Calculated properties

formula	space group	case	method	remark	result	experiment
Fe2CoNiB2	Fmm2	-	RPBE	-	near-Fermi-level density of states (DOS, window half-width ≈ 0.2 eV) 0.937 states/eV per atom; spin polarization ratio near the Fermi energy -27.49 %; maximum local spin moment 1.684 μ_B	-
CoPt₃SiGe₃	#6	-	LDA	-	theoretical E_gap 0.00 eV	-
PbSi5C6	Cm	-	GFN1-xTB (tight binding)	-	V/N 12.1 Å³ per atom	-
C15 NbCo2	Fd-3m	-	PBE	-	ρ_calc 9.234 g/cm3; average nearest-neighbour interatomic distance 2.512 angstrom; unit-cell parameter a 6.718 angstrom; mean bond length between the Nb site and its 16 nearest neighbours 2.816 angstrom	a = 6.773 Å (C15, 298 K)
MnCrO₂	#141	-	AM05	-	magnetic moment 2.12 Bohr magnetons per atom	-
AlB₃N₄	#187	-	LDA	-	directionally averaged hole effective mass (harmonic mean) 1.207 mₑ	-
ordered Sn₀.₅Si₀.₅S₂	#5	-	SCAN	doubtful: it includes the strain energy of another functional's geometry	ΔE_f -0.47 eV/atom	-
NiW	P4/mmm	+2.4% shear strain between [100] and [001]	PBEsol	-	average nearest-neighbour interatomic distance 2.607 angstrom; shortest bond length from Ni to its first coordination sphere 2.607 angstrom; longest center-to-vertex distance in the Ni coordination polyhedron 2.652 angstrom	-
BeGeAs₂	#160	-	PBEsol	-	ΔE_f -0.07 eV/atom	-
Li₂TaAsO₆	#83	-	PBE	without LO-TO splitting	highest-frequency Γ mode without LO–TO splitting 852 cm^-1	-
beta-Si₃N₄	-	-	HSE06	-	theoretical E_gap 5.78 eV	Si3N4 (amorphous): band gap = 5.0 eV (stoichiometric)
RuMo	R-3m	-	PBE	-	ρ_calc 11.03 g/cm3; average nearest-neighbour interatomic distance 2.755 angstrom; unit-cell parameter a 2.761 angstrom; c-axis length 13.48 angstrom; mean bond length between the Ru site and its 12 nearest neighbours 2.758 angstrom	-
HfNbC2	P4/mmm	+0.8% biaxial strain in the (100) plane	PBE	without LO-TO splitting	highest-frequency Γ mode without LO–TO splitting 593 cm^-1	-
HCl	#107	at 3 GPa	GW (G₀W₀@LDA)	-	theoretical E_gap 7.73 eV	-
Ru₂PS₂Br	#4	(001) biaxial strain, ε_∥ = +2.25%, ε_⊥ = 0	PET-MAD-S 1.6 (machine-learned potential)	-	elastic strain energy 19.17 meV atom⁻¹; mean in-plane stress σ_∥ (positive = tensile) 7.830 GPa	-
BiSn	#225	+2% [110] uniaxial strain	PBE+D3(BJ)	doubtful: the k-mesh, or the interpolation on it, may be too coarse	near-Fermi-level density of states (DOS, window half-width ≈ 0.2 eV) 0.585 states/eV per atom; mean magnitude of the group velocity on the Fermi surface 12.70 10⁵ m/s	-
h-BN	P63/mmc	-0.75% biaxial strain in the (0001) plane	LDA (VWN)	-	theoretical E_gap 3.42 eV	unstrained BN (hexagonal, P63/mmc): band gap = 5.8 eV (298 K)
CaZnCl4	P2/m	-	PBE+D3(BJ)	-	Hill shear modulus 10.62 GPa; isotropic Young's modulus in the Voigt–Reuss–Hill (VRH) scheme 27.32 GPa; ν (Hill average) 0.287	-
Au4PbSnP4	Amm2	at 4 GPa	vdW-DF-cx	-	theoretical E_gap 0.00 eV	-
CsCl-type CsI	-	(110) biaxial strain, ε_∥ = -3.6%, ε_⊥ = 0	SCAN	-	elastic strain energy 13.98 meV atom⁻¹; mean in-plane stress σ_∥ (positive = tensile) -1.401 GPa	-
ordered Sn₀.₁₂₅Si₀.₃₇₅Ge₀.₅	#38	-3% (010) biaxial strain	PBE	-	elastic strain energy 19.49 meV atom⁻¹; mean in-plane stress σ_∥ (positive = tensile) -4.535 GPa	-
tetragonal LaC₂	#139	+1.6% [001] uniaxial strain	WC	-	near-Fermi-level density of states (DOS, window half-width ≈ 0.2 eV) 0.335 states/eV per atom; mean magnitude of the group velocity on the Fermi surface 7.463 10⁵ m/s; elastic strain energy 4.800 meV atom⁻¹; uniaxial tensile stress (negative in compression) 5.613 GPa	-
PdCoNi₆	#123	-	PET-OMat-S (machine-learned potential)	-	lowest zone-center optical phonon frequency (negative if imaginary) 128.2 cm^-1	-
Cr₃NbN₄	#123	-	MACE-MPA-0 (machine-learned potential)	-	V/N 9.5 Å³ per atom	-
ordered Cd₀.₇₅Zn₀.₂₅Se	#8	-	HSE06@PBE	-	theoretical E_gap 1.43 eV	-
MgLi	#221	constrained to the MgAu lattice	LDA	without LO-TO splitting	highest-frequency Γ mode without LO–TO splitting 382 cm^-1	-
tetragonal WSi₂	#139	-	PET-MAD-S 1.6 (machine-learned potential)	-	ΔE_f -0.31 eV/atom	formation enthalpy = -91.8 kJ/mol
YHg	Pm-3m	-	PBEsol	-	bulk modulus B 74 GPa	-
TiW	Pm-3m	+2.4% uniaxial strain along [111], other dimensions held	PBE	-	lowest zone-center optical phonon frequency (negative if imaginary) 225.6 cm^-1	-
delta-MoN	#186	-	PBEsol	-	V/N 9.8 Å³ per atom	volume = 10.01 Å³/atom (diffraction)
rock-salt TaC	Fm-3m	-	PBEsol	without LO-TO splitting	highest-frequency Γ mode without LO–TO splitting 561 cm^-1	-
NaCu₃O₂	#166	-	PBEsol	-	ρ_calc 4.718 g/cm3; average nearest-neighbour interatomic distance 1.888 angstrom; c-axis length 8.312 angstrom; mean bond length between the Na site and its 2 nearest neighbours 2.191 angstrom	-